First-principles data

TiHfSiGe [Cmm2] was studied in PET-OMAD-S (machine-learned potential), where its mean atomic volume equals 16.4 A^3/atom.
When unstrained La (Fm-3m) is measured, the volume is 37.03 Å³/atom (diffraction). Within DFT (PBEsol), hcp La [P63/mmc] (-2.25% biaxial strain in the (10-10) plane) is found to have a mean atomic volume of 33.4 A^3/atom.